When Tl3Pu3TiS8 (R-3m) is calculated with r2SCAN+rVV10, the energy of formation is -1.49 eV/atom.
When La5Mg2 (C2/m) is calculated with DFT-r2SCAN, the energy of formation is -0.06 eV/atom.
When LiBiSn2Se4 (P2/m) is calculated with r2SCAN+rVV10, the energy of formation is -0.61 eV/atom.
We ran r2SCAN+rVV10 on YbCmSe3 (Cmcm) and found that its energy of formation is -1.98 eV/atom.
We ran DFT-r2SCAN on PON (Cc) and found that its energy of formation is -1.23 eV/atom. As measured, PON (alloy, I-42d) has a formation enthalpy of -371.7 kJ/mol (298 K, high-temperature solution calorimetry in sodium molybdate melt).
When BaPdRhO6 (P312) is calculated with DFT-r2SCAN, the energy of formation is -1.15 eV/atom.
When Li3PuBr8 (C2/m) is calculated with r2SCAN+rVV10, the energy of formation is -1.44 eV/atom.
When SrCaFeO4 (I4mm) is calculated with r2SCAN+U, the energy of formation is -2.51 eV/atom.
When YPdAg (I4mm) is calculated with DFT-r2SCAN, the energy of formation is -0.58 eV/atom.
When Rb4KF6 (R-3c) is calculated with DFT-r2SCAN, the energy of formation is -2.59 eV/atom.
When C6H2Cl4 (P2_1/c) is calculated with r2SCAN+rVV10, the energy of formation is -0.11 eV/atom.
When Zr4ZnGeC2 (P-6m2) is calculated with DFT-r2SCAN, the energy of formation is -0.75 eV/atom.
When TcPoF6 (C2/m) is calculated with r2SCAN+rVV10, the energy of formation is -2.12 eV/atom.
When MnCo5 (Cmmm) is calculated with DFT-r2SCAN, the energy of formation is 0.00 eV/atom.
We ran DFT-r2SCAN on Zr3Pt12Ga (P4/mmm) and found that its energy of formation is -0.96 eV/atom.
We ran DFT-r2SCAN on RbBeAsO4 (Pna2_1) and found that its energy of formation is -2.10 eV/atom.
We ran DFT-r2SCAN on NiCr2S4 (Fd-3m) and found that its energy of formation is -0.89 eV/atom.
When Na2(IO3)(OH) (Pmn2_1) is calculated with DFT-r2SCAN, the energy of formation is -1.14 eV/atom.
When C26H18Br4CuN4O2 (P-1) is calculated with r2SCAN+rVV10, the energy of formation is -0.09 eV/atom.
When BaCoGa2 (Cmcm) is calculated with DFT-r2SCAN, the energy of formation is -0.27 eV/atom.
When RaSrP6 (Cm) is calculated with DFT-r2SCAN, the energy of formation is -0.72 eV/atom.
When Sr6ZnTc2O12 (C2/m) is calculated with DFT-r2SCAN, the energy of formation is -2.55 eV/atom.
When CuPtCrO6 (C2/c) is calculated with r2SCAN+U, the energy of formation is -0.97 eV/atom.
We ran DFT-r2SCAN on LaAgAl2 (R-3m) and found that its energy of formation is -0.45 eV/atom.
We ran DFT-r2SCAN on Y5Ir4Si10 (P4/mbm) and found that its energy of formation is -0.95 eV/atom.
We ran DFT-r2SCAN on Sc4In3Al (P4/mmm) and found that its energy of formation is -0.53 eV/atom.
When Ba12Ag6Ga (Im-3) is calculated with DFT-r2SCAN, the energy of formation is -0.18 eV/atom.
When NdRu2Ge2 (I4/mmm) is calculated with DFT-r2SCAN, the energy of formation is -0.72 eV/atom.
We ran DFT-r2SCAN on SrAuZn2Al (Imm2) and found that its energy of formation is -0.46 eV/atom.
When Ba5Ag2 (C2/c) is calculated with DFT-r2SCAN, the energy of formation is -0.15 eV/atom.
When La3Sc2Sn3 (P63/mcm) is calculated with DFT-r2SCAN, the energy of formation is -0.76 eV/atom.
When Mn2GaCr3S8 (R-3m) is calculated with DFT-r2SCAN, the energy of formation is -1.04 eV/atom.